First-principles data

At the BLYP level, Sn2AuPd3Sb6 [R-3] shows a density of states N(E) averaged over approximately EF ± 0.4 eV of 0.450 states/eV per atom. At the r2SCAN+D3(BJ)+SOC level, a substitutional Pt impurity at the Pd site (site 2 of 5) in Sn3AuPd12 [P4/mmm] (1 of 24 replaced) shows a density of states N(E) averaged over approximately EF ± 0.4 eV of 0.667 states/eV per atom. At the r2SCAN level, Co2VZr3 [Fmm2] shows an average distance from Zr to its 15 nearest neighbors of 3.060 Å. At the HSEsol level, the (100) surface of MoYN3 [Ama2] (11.2 Å thick film) shows a calculated smallest valence-to-conduction band gap at the same k-point of 2.646 eV. At the r2SCAN level, Sc3Y2SiTe5 [C2/m] shows a density of states N(E) averaged over approximately EF ± 0.4 eV of 0.296 states/eV per atom and an E_mix (ref. Sc5SiTe5 and Y5SiTe5, both C2/m) of 20.37 meV atom⁻¹. According to HSE06, W2B3 [Imm2] (remark: doubtful: it includes the strain energy of another functional's geometry) has a heat of formation of -0.31 eV per atom. At the HSE06+D3(BJ) level, a neutral Se monovacancy (site 2 of 2) in ordered W0.25Mo0.75SSe0.5Te0.5 [P3m1] (36-atom supercell) shows a calculated occupied-unoccupied gap of 0.069 eV. According to HSE06, a substitutional Ge impurity at the C site (site 3 of 3) in Cu2C3S3 [P-1] (1 of 12 replaced) (remark: doubtful: the average over energy may be far from the value at the Fermi level itself, and can even change the other way) has a density of states N(E) averaged over approximately EF ± 0.4 eV of 0.140 states/eV per atom. According to HSE06, the (110) surface of Sn6In5 [C2/m] (10.8 Å thick film) has a density of states N(E) averaged over approximately EF ± 0.2 eV of 0.365 states/eV per atom. According to r2SCAN+D3(BJ)-ATM, the (100) surface of Ca2Pd2In3 [C2/m] (9.5 Å film) has a surface formation energy of 1.00 J/m². At the PBEsol level, AlYO3 [Pnma] shows a heat of formation of -3.47 eV per atom. In experiments on AlYO3 (Pnma), the formation enthalpy is -1813.4 kJ/mol (perovskite, 298 K). At the HSE06 level, hexagonal LiO shows a calculated largest gap near EF of 4.453 eV and a calculated occupied-unoccupied gap of 4.453 eV. In experiments on it, the optical gap is 3.0 eV (powder, 295 K, UV/Vis diffuse reflectance).